First-principles data

Formula	Symmetry	System	Functional	Volume per atom [Å^3/atom]	observed
α-N$_4$Si$_3$	-	(0001) biaxial strain, ε = +1.5%	PET-OMat-S (machine-learned potential)	10.9	unstrained N4Si3 (P31c): volume = 10.49 Å³/atom (diffraction)
In2GaAlN4	P3m1	-	GGA-PBEsol	13.2	-
AgCd$_2$H$_3$O	P4/mmm	-	MACE-MPA-0 (machine-learned potential)	13.3	-
LaAgTi2O6	P4/mmm	-	GGA-PBEsol	11.6	-
Al$_2$B$_3$Sb$_5$	C2	-	r²SCAN	22.3	-
AlAsNb$_6$	Pm$\bar{3}$	-	GGA-PBEsol	16.7	-
Al$_4$Ni	C2/m	-	EAM (force field)	14.4	-
Al$_2$B$_2$O$_7$Sr	R32	-	MACE-MPA-0 (machine-learned potential)	14.3	volume = 13.84 Å³/atom (diffraction)
CoNi$_3$Si$_8$	Pm$\bar{3}$m	(001) biaxial strain, ε = +0.5%	SevenNet-0 (machine-learned potential)	13.3	-
ordered WGe$_{0.5}$Si$_{1.5}$	Cmmm	at 2.5 GPa	PET-OMAD-S (machine-learned potential)	13.6	-
A15 Nb$_3$Sn	Pm$\bar{3}$n	-	LAK	19.8	volume = 18.49 Å³/atom (diffraction)
CSc$_2$	P$\bar{3}$m1	-	PET-OMat-S (machine-learned potential)	18.1	-
ordered Mg$_{0.5}$Zn$_{0.5}$CuO$_2$	Pmmm	-	r²SCAN	9.4	-
O$_8$SiTi$_3$	P2/m	-	GFN1-xTB (tight binding)	9.0	-
Ga$_2$GeTe$_4$	I$\bar{4}$m2	-	GGA-PBEsol	26.9	-
rock-salt HfN	Fm-3m	-	GGA-PBE	11.7	volume = 11.53 Å³/atom (diffraction)